Formula  Space group  experiment  Theory  Remark  Cell volume per atom [Å³/atom]
MoSeTe  P63mc  -  r2SCAN+rVV10  -  23.0
Cs2H4AsPO8  Pm  -  PBEsol  -  15.1
Pb2TeS  P4/mmm  -  WC  -  29.8
TaWN2  P3m1  -  PBEsol  -  12.2
TiSnO4  P312  -  rigid-ion Morse (force field)  doubtful  26.0
TiHfSr2O6  Fm-3m  -  vdW-DF-C09  -  12.8
gamma-CuBr  -  volume 23.09 Å³/atom (diffraction)  PW91  -  24.0
ZrHfLaNaO6  Cm  -  MACE-MPA-0 (machine-learned potential)  -  13.7